{"compound": "HfTiGe2O8", "space_group": "Immm, orthorhombic", "method": "GLLB-SC", "theoretical energy gap [eV]": 3.57}
{"compound": "Cd2SnO4", "space_group": "Pbam", "method": "RPBE", "theoretical energy gap [eV]": 0.66}
{"compound": "Na2AlGaSi4O12", "space_group": "C2, monoclinic", "method": "PBE", "theoretical energy gap [eV]": 4.65}
{"compound": "rutile GeO2", "space_group": "P42/mnm", "system": "(110) surface, 9.4 Å film", "method": "PBEsol", "theoretical energy gap [eV]": 1.37, "observed": "bulk GeO2 (rutile, P42/mnm): band gap 4.68 eV (10 K, optical absorption)"}
{"compound": "MnP-type CrP(100) surface", "system": "5.3-Å-thick slab", "method": "PBE", "remark": "doubtful", "theoretical energy gap [eV]": 0.00}
{"compound": "VO2", "system": "(100) film, about 11 Å thick", "method": "r2SCAN", "theoretical energy gap [eV]": 0.00}
{"compound": "AlBN2", "space_group": "Amm2", "method": "HSE06@PBE", "theoretical energy gap [eV]": 4.34}
{"compound": "Sb2SeTe2", "space_group": "R3m, rhombohedral", "method": "PBE+D4", "remark": "doubtful: the gap is so narrow that the bands may be crossed or inverted", "theoretical energy gap [eV]": 0.10, "observed": "Sb2SeTe2 (alloy, R-3m): band gap 0.24 eV (300 K, infrared transmission)"}
{"compound": "alpha-quartz SiO2", "space_group": "P3221", "system": "(0001) surface, 5.5 Å film", "method": "HSE06@PBE", "theoretical energy gap [eV]": 5.33, "observed": "bulk SiO2 (quartz, P3121): band gap 9.0 eV (approximate)"}
{"compound": "B1 PbS", "method": "r2SCAN", "theoretical energy gap [eV]": 0.79, "observed": "band gap 0.41 eV (bulk)"}
{"compound": "magnesium zinc oxide (MgZn2O3)", "space_group": "Imm2, orthorhombic", "method": "HSE06@PBE", "theoretical energy gap [eV]": 3.27, "observed": "MgZn2O3 (alloy, P63mc): band gap 3.99 eV (film, optical transmission)"}
{"compound": "diamond cubic Si(110) surface", "space_group": "Fd-3m, cubic", "system": "7.7 Å layer with hydrogen surface passivation", "method": "revTPSS", "theoretical energy gap [eV]": 1.20, "observed": "bulk Si (diamond structure, Fd-3m): band gap 1.12 eV"}
{"compound": "rocksalt ScN(001) surface", "space_group": "Fm-3m, cubic", "system": "6.8-Å-thick slab", "method": "r2SCAN", "theoretical energy gap [eV]": 0.54, "observed": "bulk ScN (Fm-3m): band gap 0.9 eV"}
{"compound": "Al5N3As2", "space_group": "I-4m2, tetragonal", "method": "PBE", "theoretical energy gap [eV]": 0.00}
{"compound": "Ga5NP3As(100) surface", "space_group": "Imm2, orthorhombic", "system": "7.5-Å-thick slab", "method": "r²SCAN+D4", "theoretical energy gap [eV]": 0.79}
{"compound": "CrTiCN", "space_group": "P4/mmm, tetragonal", "method": "LDA", "remark": "not the ground state", "theoretical energy gap [eV]": 0.00}